Computed values

Task: estimate the rVV10 result for Sr3As2O4Te2 [R-3m] (remark: without LO-TO splitting).
Answer: highest zone-center phonon frequency 412 cm⁻¹

Task: estimate the r2SCAN meta-GGA result for MnMoP2 [P63/mmc] (remark: doubtful).
Answer: shear modulus (Hill average) 111.3 GPa, Young's modulus (Hill average) 267.6 GPa, elastic constant C11 247.1 GPa, elastic constant C12 57.71 GPa, elastic constant C13 119.0 GPa and elastic constant C33 291.1 GPa

Task: estimate the GGA-PBEsol result for inverse Heusler Ti2FeGa [F-43m].
Answer: elastic constant C44 53.17 GPa and Poisson's ratio (Hill average) 0.423

Q: What does MS0 give for TaCo2 [Fd-3m] (+1.5% biaxial strain parallel to (001)) (remark: doubtful)?
A: The energy relative to the unstrained cell is 4.804 meV/atom and the mean in-plane stress, positive in tension is 3.831 GPa.

Q: What does HSE06+D3(BJ) give for MoSe2 [P-3m1] (on the lattice of NbSe2)?
A: The density of states within about 0.2 eV of the Fermi level is 0.287 states/eV per atom and the mean Fermi velocity is 4.393 10⁵ m/s.

Q: What does HSE06 hybrid DFT give for Cd5Zn2Se2Te5 [R3m] (+2.4% [0001] uniaxial strain)?
A: The computed band gap is 0.93 eV.

Q: What does optB88-vdW give for Ba2I3Br [P-3m1]?
A: The volume is 39.5 Å³ per atom.

Task: estimate the GGA-PBEsol result for MoSbF6 [R-3].
Answer: volume 16.2 Å³ per atom

Q: What does r2SCAN meta-GGA give for HfWO4 [P-421m]?
A: The density of states within about 0.4 eV of the Fermi level is 0.304 states/eV per atom.

Task: estimate the vdW-DF2 result for TlCdCrI6 [P312].
Answer: hole mass (harmonic mean over directions) 0.840 m_e and largest spin moment on one atom 2.958 μB

Task: estimate the r2SCAN+rVV10 result for CrHfCN [I-4m2].
Answer: net magnetic moment 0.66 μB per atom

Task: estimate the r2SCAN meta-GGA result for Mg2Co2Sn [P4/mbm].
Answer: net magnetic moment 0.49 μB per atom

Task: estimate the GGA-PBEsol result for Ca2Ga2O5 [Ima2].
Answer: onset of strong absorption (10 per μm) 4.295 eV, reflectance at 589 nm 12.27 %, refractive index at 589 nm 2.078, extinction coefficient at 589 nm 0.000, refractive index at 193 nm 2.426 and extinction coefficient at 193 nm 0.762

Task: estimate the MACE-MPA-0 (machine-learned potential) result for Al2SSe2 [Cc].
Answer: volume 24.8 Å³ per atom

Q: What does GGA-PBEsol give for CrAg3Te4 [Ima2]?
A: The net magnetic moment is 0.29 μB per atom.

Task: estimate the MN15-L result for Sb [Im-3m].
Answer: density of states within about 0.2 eV of the Fermi level 0.611 states/eV per atom and mean Fermi velocity 14.59 10⁵ m/s

Q: What does r2SCAN meta-GGA give for Rb2LiPF6 [Fm-3m]?
A: The computed band gap is 4.39 eV.

Task: estimate the rVV10 result for In3Te4 [R-3m] (-1.5% [0001] uniaxial strain).
Answer: volume 32.2 Å³ per atom

Q: What does r2SCAN+rVV10 give for MoCo5Al2 [R-3m] (remark: doubtful: it includes the strain energy of another functional's geometry)?
A: The formation energy is -0.22 eV per atom.

Task: estimate the HSE06 hybrid DFT result for Nb8Ni3Pd [C2/m].
Answer: computed band gap 0.00 eV

Q: What does r2SCAN+rVV10 give for Ag2CoSnS4 [I-4]?
A: The net magnetic moment is 0.00 μB per atom.

Q: What does r2SCAN meta-GGA give for Ta7Cr [I4/mmm]?
A: The elastic constant C33 is 280.8 GPa, the elastic constant C44 is 55.86 GPa, the Poisson's ratio (Hill average) is 0.373, the longitudinal speed of sound in a polycrystal is 4.196 km/s, the transverse speed of sound in a polycrystal is 1.890 km/s and the elastic Debye temperature is 245.6 K.

Task: estimate the MS-B86bl result for Sr2LaWO6 [C2/m] (remark: doubtful: it includes the strain energy of another functional's geometry).
Answer: formation energy -2.62 eV per atom

Task: estimate the DFT-LDA result for ZrTiTe4 [P2/m].
Answer: volume 25.9 Å³ per atom

Task: estimate the HSE06 hybrid DFT result for pyrochlore Lu2V2O7.
Answer: largest spin moment on one atom 1.002 μB
In the lab, it shows an ordered moment of 0.95 μB (powder, for V, 5 K, SQUID saturation moment per V).

Q: What does SevenNet-0 (machine-learned potential) give for BaAuLiGe2 [I-4m2]?
A: The elastic constant C44 is 20.36 GPa, the Poisson's ratio (Hill average) is 0.342, the longitudinal speed of sound in a polycrystal is 3.091 km/s, the transverse speed of sound in a polycrystal is 1.516 km/s and the elastic Debye temperature is 178.9 K.

Task: estimate the r2SCAN meta-GGA result for C49 ZrSi2 (+1% biaxial strain parallel to (010)).
Answer: lattice constant a 3.725 Å, lattice constant b 14.76 Å, lattice constant c 3.701 Å, density 4.812 g/cm³, mean distance to the nearest neighbour 2.590 Å and shortest distance from Si to its first shell of neighbours 2.404 Å
As measured, ZrSi2 (Cmcm) has a = 3.697, b = 14.74, c = 3.666 Å (powder, Debye-Scherrer X-ray diffraction, on the paper's own axes). As measured, unstrained ZrSi2 (orthorhombic, Cmcm) has a density of 4880 kg/m³.

Task: estimate the HSE06 hybrid DFT result for BaAgPb6 [P4/mmm].
Answer: density of states within about 0.2 eV of the Fermi level 0.350 states/eV per atom

Q: What does HSE12 give for CdAlCl5 [Immm]?
A: The computed band gap is 3.38 eV.

Q: What does HSE06 hybrid DFT give for La2AgGa [Fm-3m]?
A: The elastic constant C44 is 28.13 GPa, the Poisson's ratio (Hill average) is 0.308, the longitudinal speed of sound in a polycrystal is 3.505 km/s, the transverse speed of sound in a polycrystal is 1.847 km/s and the elastic Debye temperature is 202.6 K.

Task: estimate the DFT-LDA result for Ca2TeF2 [P-3m1].
Answer: formation energy -3.09 eV per atom

Task: estimate the PET-OMat-S (machine-learned potential) result for TaRh2Al5 [I4/mmm].
Answer: volume 15.0 Å³ per atom